Calculated properties

r2SCAN+rVV10 gives strontium lanthanum selenide (Sr3LaSe4) in Cmmm, orthorhombic (remark: metallic, and in good metals electrons carry most of the heat) a K/μ of 1.62, a compressional wave velocity of 4.40 km/s, a shear wave velocity of 2.56 km/s, an average acoustic velocity of 2.84 km/s, a Debye temperature θD of 273 K and a theoretical minimum κL of 0.55 W/mK.

r2SCAN+rVV10 gives NbS2 in Cmcm a K/μ of 1.60, a compressional wave velocity of 4.61 km/s, a shear wave velocity of 2.69 km/s, an average acoustic velocity of 2.99 km/s, a Debye temperature θD of 330 K and a theoretical minimum κL of 0.77 W/mK. As measured, NbS2 (2H, P63/mmc) has a Debye temperature of 259 K (calorimetric, heat capacity).

r²SCAN predicts that ScRu2 in Fd-3m (remark: metallic, and in good metals electrons carry most of the heat) has a K/μ of 4.56, a compressional wave velocity of 5.54 km/s, a shear wave velocity of 2.28 km/s, an average acoustic velocity of 2.58 km/s, a Debye temperature θD of 304 K and a theoretical minimum κL of 0.88 W/mK.

r2SCAN+rVV10 predicts that LaAgSe2 in P-421m has a K/μ of 2.85, a compressional wave velocity of 3.64 km/s, a shear wave velocity of 1.78 km/s, an average acoustic velocity of 2.00 km/s, a Debye temperature θD of 197 K and a theoretical minimum κL of 0.44 W/mK.

r²SCAN predicts that silver aluminum chromium sulfide (AgAlCr4S8) in F-43m, cubic has a K/μ of 2.45, a compressional wave velocity of 6.06 km/s, a shear wave velocity of 3.12 km/s, an average acoustic velocity of 3.49 km/s, a Debye temperature θD of 394 K and a theoretical minimum κL of 0.98 W/mK.

r²SCAN predicts that Cd2GeP4 in Pnma has a K/μ of 2.19, a compressional wave velocity of 4.68 km/s, a shear wave velocity of 2.49 km/s, an average acoustic velocity of 2.78 km/s, a Debye temperature θD of 296 K and a theoretical minimum κL of 0.69 W/mK.

r²SCAN predicts that intermetallic V6MoMn in P4/mmm, tetragonal (remark: metallic, and in good metals electrons carry most of the heat) has a K/μ of 4.13, a compressional wave velocity of 5.22 km/s, a shear wave velocity of 2.23 km/s, an average acoustic velocity of 2.53 km/s, a Debye temperature θD of 317 K and a theoretical minimum κL of 0.96 W/mK.

r²SCAN predicts that Ti6NbZn in P4/mmm (remark: metallic, and in good metals electrons carry most of the heat) has a K/μ of 3.05, a compressional wave velocity of 5.20 km/s, a shear wave velocity of 2.48 km/s, an average acoustic velocity of 2.79 km/s, a Debye temperature θD of 323 K and a theoretical minimum κL of 0.86 W/mK.

r2SCAN+rVV10 gives Cs3SbO3 in P213, cubic a K/μ of 2.76, a compressional wave velocity of 2.58 km/s, a shear wave velocity of 1.28 km/s, an average acoustic velocity of 1.43 km/s, a Debye temperature θD of 143 K and a theoretical minimum κL of 0.32 W/mK.

r²SCAN predicts that yttrium scandium hafnium arsenide (Y2ScHfAs4) in P2/m, monoclinic (remark: metallic, and in good metals electrons carry most of the heat) has a K/μ of 1.47, a compressional wave velocity of 5.30 km/s, a shear wave velocity of 3.17 km/s, an average acoustic velocity of 3.51 km/s, a Debye temperature θD of 372 K and a theoretical minimum κL of 0.82 W/mK.

r²SCAN predicts that intermetallic Sc6RuRh in I4/mmm, tetragonal (remark: metallic, and in good metals electrons carry most of the heat) has a K/μ of 1.98, a compressional wave velocity of 5.30 km/s, a shear wave velocity of 2.91 km/s, an average acoustic velocity of 3.25 km/s, a Debye temperature θD of 351 K and a theoretical minimum κL of 0.82 W/mK.

r²SCAN predicts that intermetallic SrCa3Mg4 in P4/mmm, tetragonal (remark: metallic, and in good metals electrons carry most of the heat) has a K/μ of 1.67, a compressional wave velocity of 4.80 km/s, a shear wave velocity of 2.76 km/s, an average acoustic velocity of 3.07 km/s, a Debye temperature θD of 286 K and a theoretical minimum κL of 0.56 W/mK.

r²SCAN gives Sr2Zn15Ga2 in R-3m (remark: metallic, and in good metals electrons carry most of the heat) a K/μ of 1.38, a compressional wave velocity of 4.60 km/s, a shear wave velocity of 2.79 km/s, an average acoustic velocity of 3.09 km/s, a Debye temperature θD of 360 K and a theoretical minimum κL of 0.87 W/mK.

r2SCAN+U predicts that BaNi2Sn2O7 in I4/mmm has a K/μ of 1.78, a compressional wave velocity of 6.50 km/s, a shear wave velocity of 3.68 km/s, an average acoustic velocity of 4.10 km/s, a Debye temperature θD of 530 K and a theoretical minimum κL of 1.5 W/mK.

r2SCAN+rVV10 predicts that bismuth nickel telluride (BiNiTe) in P3m1, trigonal (remark: metallic, and in good metals electrons carry most of the heat) has a K/μ of 2.55, a compressional wave velocity of 2.91 km/s, a shear wave velocity of 1.47 km/s, an average acoustic velocity of 1.65 km/s, a Debye temperature θD of 172 K and a theoretical minimum κL of 0.40 W/mK.

r²SCAN predicts that vanadium carbide (V23C6) in Fm-3m, cubic (remark: metallic, and in good metals electrons carry most of the heat) has a K/μ of 2.13, a compressional wave velocity of 7.85 km/s, a shear wave velocity of 4.22 km/s, an average acoustic velocity of 4.71 km/s, a Debye temperature θD of 625 K and a theoretical minimum κL of 1.8 W/mK.